Computed values

crystal; symmetry; system; measured; theory; remark; result
orthorhombic bromosilane; Cmc2₁, No. 36; at 2 GPa; -; DFT (LDA); -; theoretical VBM–CBM gap 3.53 eV
triclinic C₄SiSn; P1, No. 1; -; -; DFT-r2SCAN; doubtful: the cells may differ in a second way, such as a distortion that only some of them made, so their differences needn't come from the stated change; cell volume per atom 11.3 Å^3/atom
open-framework silicon (Si24); Cmcm, No. 63; +2.25% shear strain between [010] and [001]; unstrained Si (Si24, Cmcm): band gap 1.35 eV (quasi-direct); RS-DDH; -; theoretical VBM–CBM gap 0.91 eV
orthorhombic LaYIn₂S₆ (lanthanum yttrium indium sulfide); Pmn2₁, No. 31; -; -; DFT-r2SCAN; -; static dielectric constant ε0 22.1
B20 rhenium monosilicide; -; -; volume 13.61 Å³/atom (diffraction); DFT (LDA); -; cell volume per atom 13.4 Å^3/atom
monoclinic STeTi; Cm, No. 8; -; -; r2SCAN+D3(BJ); doubtful: the cell and its end members may not have kept one structure; ΔH_mix relative to TiTe₂ (R3m) and TiS₂ (R3m) -12.69 meV per atom
tetragonal SrAuIn₂Ge (strontium gold indium germanide); I4mm, No. 107; +1% uniaxial strain along [110], other dimensions held; -; r2SCAN+SOC; -; "DOS within ~0.2 eV of EF 0.240 states/eV per atom; strain energy per atom 0.750 meV per atom; uniaxial stress σ (positive in tension) 0.957 GPa"
alpha-Ga2O3; R-3c; +1.5% uniaxial strain along [1-100]; unstrained Ga2O3 (α (corundum), R-3c): smallest direct gap 5.3 eV; DFT-r2SCAN; -; theoretical Eg^dir 3.706 eV
ferroelectric orthorhombic hafnium oxide; -; -; HfO2 (tetragonal, P42/nmc): density 10.01 g/cm³ (theoretical density); DFT-r2SCAN; -; "unit cell dimension a 5.247 angstrom; unit cell dimension b 5.030 angstrom; unit-cell parameter c 5.059 angstrom; density ρ 10.47 g cm⁻³; mean NN distance 2.060 angstrom; d_min(Hf–any atom) 2.032 angstrom"
GaAl3N3P; Amm2; -; -; DFT-PBEsol; -; cell volume per atom 12.7 Å^3/atom
orthorhombic Au₂SSe₃Tl₂; Amm2, No. 38; +2.4% uniaxial strain along [010], other dimensions held; -; HISS; -; "strain energy per atom 1.690 meV per atom; uniaxial stress σ (positive in tension) 0.812 GPa"
monoclinic As₂Mg₂PSbSi₂; C2, No. 5; -3% biaxial strain in the (001) plane; -; DFT-r2SCAN; without LO-TO splitting; highest optical phonon frequency at Γ 478 1/cm